Calculated properties

I3PbTl (Pm-3m), at 4 gigapascals
functional: rVV10
volume: 42.8 Å³/atom
experiment: I3PbTl (Cmcm) at ambient pressure: volume 40.81 Å³/atom (diffraction)

MgAu6Zn (P4/mmm)
functional: GGA-PBEsol
formation energy: -0.27 eV/atom

BaO6PbSn2 (P4/mmm), biaxially strained by +1.6% in the (001) plane
functional: GGA-PBE
mean in-plane stress, positive in tension: 4.159 GPa

SiSn (F-43m)
functional: PBEsol0
computed smallest direct gap: 1.917 eV

C5GeSi4 (I-4)
functional: GGA-PBEsol
computed smallest direct gap: 1.968 eV

alpha-quartz O2Si
functional: GGA-PBE
volume: 12.8 Å³/atom
experiment: volume 12.54 Å³/atom (diffraction)

cubic O3SnSr (Pm-3m)
functional: GGA-PBEsol
shear modulus (Hill average): 93.98 GPa
Young's modulus (Hill average): 235.0 GPa
elastic constant C11: 306.8 GPa
elastic constant C12: 81.84 GPa
elastic constant C44: 83.34 GPa

Mo5W3 (Cmm2), uniaxial [100] strain of +3.6%
functional: DFT-LDA
density of states within about 0.2 eV of the Fermi level: 0.650 states/eV per atom

AuLiSnZn (F-43m)
functional: GGA-PBEsol
volume: 17.2 Å³/atom

Ir3Si (Pm-3m), lattice fixed to that of Ni3Si
functional: GGA-PBE
lowest optical phonon at the zone centre (negative if imaginary): 167.4 cm⁻¹

NiPtW2 (Pmmm), biaxially strained by +1% in the (001) plane
functional: PET-OMat-S (machine-learned potential)
volume: 14.8 Å³/atom

N3Sc2Y (C2/m), biaxially strained by +0.5% in the (100) plane
functional: PET-OMat-S (machine-learned potential)
energy relative to the unstrained cell: 0.764 meV/atom
mean in-plane stress, positive in tension: 1.970 GPa

CdF4In2 (I4/mmm), lattice fixed to that of In2FeF4
functional: r²SCAN+rVV10
computed band gap: 2.36 eV

HfO6RuSr2 (I4/m)
functional: SevenNet-l3i5 (machine-learned potential)
lowest optical phonon at the zone centre (negative if imaginary): -46.00 cm⁻¹

Nb2O8TiV (Cm), +1.5% strain along the [010] axis, no transverse cell relaxation
functional: GGA-PBEsol
net magnetic moment: 0.18 μB/atom

AlBi2Ga (P3m1)
functional: r²SCAN+D3(BJ)
density of states within about 0.2 eV of the Fermi level: 0.016 states/eV per atom